Simulation summary

formula, symmetry, system, functional, volume [Å^3/atom], lab value
B2 La2 O4 S1 Se1, Cm, -, SevenNet-0 (machine-learned potential), 22.3, -
Al1 Co4 Si3, Im-3m, -, PET-OMat-S (machine-learned potential), 10.9, -
V5Ni, P2/m, +0.5% biaxial strain in the (001) plane, MEAM (force field), 13.3, -
Ag2 Ca1 Mg2, I4/mmm, biaxially strained by +1% in the (100) plane, PET-OMat-S (machine-learned potential), 23.8, -
H2 Hf1 S2, C2/m, -, r2SCAN+D3(BJ)-ATM, 19.5, -
Co1 Cu1 Mg2 Zn2, C2/m, -, r2SCAN+rVV10, 14.2, -
BaSrAg, I4mm, -, r2SCAN+rVV10, 39.5, -
Ga5 In2 N6 Sb1, R3m, -, PET-OMAD-S (machine-learned potential), 14.5, -
Al1 Cu1 Ga1, F-43m, -, rVV10, 16.5, -
chalcopyrite ZnGeP2, I-42d, biaxially strained by -0.5% in the (110) plane, DFT-LDA, 19.0, unstrained ZnGeP2 (I-42d): volume = 20.05 Å³/atom (diffraction)
Al1 Rb1 Si1, P6_3/mmc, -, DFT-LDA, 28.6, -
Al1 Au2 B1 Se4, I-4, -, PET-OMAD-S (machine-learned potential), 21.1, -